Simulation summary

fluorite-type PtSn2 (Fm-3m), neutral Sn vacancy, 24-atom cell, Sn-rich | PET-OMat-S (machine-learned potential) | defect formation energy: 0.73 eV
Hf2Zr2CN3 (P-3m1) | GGA-PBEsol | electronic density of states near the Fermi level (within about 0.2 eV): 0.273 states/eV per atom | Hill-averaged shear modulus GH: 163.0 GPa | E_VRH: 405.3 GPa | elastic stiffness coefficient c11: 508.0 GPa | elastic stiffness coefficient c12: 156.2 GPa | elastic stiffness coefficient c13: 119.3 GPa
half-Heusler ZrCoBi | SevenNet-0 (machine-learned potential) | ΔHf: -0.40 eV per atom
W3MoS8 (Pmm2) | PBE+D3(BJ) | lattice parameter a: 3.153 Å | length of lattice vector b: 12.12 Å | lattice parameter c: 5.461 Å
SnO2, substitutional P impurity at the O site (P_O) in a sheet, P doping level: 12.5% | LDA (remark: doubtful: the cells may be in different spin or electronic states, so their differences needn't come from the stated change) | WF: 6.87 eV
(010) SnGeN2 surface (Ima2, no. 46), 3.8 Å slab | r²SCAN | surface formation energy: 1.17 J m-2
zinc blende SnGe, substitutional Al impurity at the Sn site (Al_Sn), substituted fraction x = 1/16 | GGA-PBE (remark: doubtful) | electronic density of states near the Fermi level (within about 0.4 eV): 0.125 states/eV per atom
NbTiCN (I-4m2, no. 119) | GGA-PBEsol | electronic density of states near the Fermi level (within about 0.4 eV): 0.347 states/eV per atom | mixing energy relative to NbTiN2 and NbTiC2 in the P4/mmm structure: -29.48 meV atom⁻¹
(110) rock salt PbTe surface, 9.3 Å slab | WC | E_vac − E_VBM: 4.84 eV [observed: PbTe (Fm-3m): ionisation energy = 5 eV (sum of gap and electron affinity)]
Sb4S3Te3, substitutional Pb impurity at the Sb site (Pb_Sb) (site 2 of 2) in a sheet, substituted fraction x = 1/8 | PET-OMat-S+D3(BJ) (machine-learned potential) | substitution energy E_sub: -0.37 eV
Ga3PO7 (R3m, no. 160) | GGA-PBE | lattice parameter a: 8.013 Å | lattice parameter c: 6.825 Å [observed: a = 7.897, c = 6.757 Å (293 K, diffraction)]
InAlAsSb (Pm) | r²SCAN | bulk modulus B0: 56 GPa
Ga4As3P (P-43m, no. 215) | GGA-PBEsol | mean atomic volume: 22.0 Å^3/atom
Sn2GeSiO8 (P2, no. 3), neutral Ge-on-Si antisite defect (Ge_Si), relative to the pure elements, supercell of 48 atoms | GGA-PBEsol | defect formation energy: 2.95 eV
SrCd2Sb2, (11-20) surface slab, thickness of about 9 Å, with substitution of the outermost Sb by P | PBE+D3(BJ) | electron affinity χ: 3.16 eV
Nb2W3 (Fmmm, no. 69) | GGA-PBEsol | computed bandgap: 0.00 eV
brucite H2MgO2 (P-3m1) | PBE+D3(BJ) | direction-averaged optical dielectric constant: 2.642 | direction-averaged n(0): 1.625 | refractive index difference ne − no: -0.006 [observed: electronic permittivity = 2.5 (brucite, single crystal, along c, square of measured refractive index), refractive index = 1.566 (brucite, at 589 nm), size of the birefringence = 0.02 (brucite, single crystal, at 589 nm)]
InGa3Se4, substitutional Hg impurity at the In site (Hg_In) in a sheet, substituted fraction x = 1/4 | r²SCAN (remark: doubtful) | electron affinity χ: 5.52 eV
WNbSe2Te2 (P3m1, no. 156), substitutional Bi impurity at the Nb site (Bi_Nb), substituted fraction x = 1/4 | PBE+rVV10L | electronic density of states near the Fermi level (within about 0.4 eV): 0.382 states/eV per atom
GdPd2P2 (I4/mmm), (100) surface, 8.2 Å film | GGA-PBE | WF: 3.98 eV
(11-20) InGaAlAs3 surface (P3m1, no. 156), 8.2 Å slab | revTPSS | electron affinity χ: 4.03 eV
Ta4Nb4SiCN4 (C222, no. 21) | LAK | electronic density of states near the Fermi level (within about 0.4 eV): 0.378 states/eV per atom
(010) Na2Bi2S3Te surface (Cm, no. 8), 10.4 Å slab | RPBE (remark: doubtful: it includes the strain energy of another functional's geometry) | surface formation energy: 0.34 J m-2
CuAlSSe (Cm, no. 8), substitutional Cl impurity at the S site (Cl_S), (11-20) biaxial strain ε∥ = -2.25% (ordered-cell indexing), 11.1% Cl | GGA-PBE | lattice parameter a: 6.573 Å | length of lattice vector b: 4.031 Å | lattice parameter c: 6.650 Å | average of the 4 shortest interatomic distances from the doping site: 2.692 Å | change in cell volume per atom: 2.421 %
wurtzite MgS (P63mc, no. 186) | GGA-PBEsol | static dielectric constant ε0: 6.7 [observed: MgS (rock salt, Fm-3m): static permittivity = 11]
(110) cubic TiC surface, 9.2 Å slab | GGA-PBE | WF: 3.76 eV [observed: work function = 3.7 eV ((110) face)]
(100) GeSi5 surface (Imm2, no. 44), H-passivated thin film, t = 5.8 Å | LDA (remark: doubtful: it includes the strain energy of another functional's geometry) | surface energy referenced to the bulk and molecular H2: 0.134 J m-2
Hf3TiC4 (R-3m, no. 166), substitutional P impurity at the C site (P_C) (next to 3 Hf and 3 Ti), substituted fraction x = 1/16 | SevenNet-0 (machine-learned potential) | substitution energy E_sub: -0.35 eV
YRu3B2 (P6/mmm), Hf substituting for Y, 1 in 6 | vdW-DF-cx | electronic density of states near the Fermi level (within about 0.4 eV): 0.627 states/eV per atom
ZrMoSi (Fmmm, no. 69) | GGA-PBE | electronic density of states near the Fermi level (within about 0.4 eV): 0.738 states/eV per atom
(110) MgZnO2 surface (P4/mmm, no. 123), 10.6 Å slab | GGA-PBEsol | E_vac − E_VBM: 4.57 eV
(010) Ti3MoN2 surface (Imm2, no. 44), 8.3 Å slab | LDA | electronic density of states near the Fermi level (within about 0.2 eV): 0.905 states/eV per atom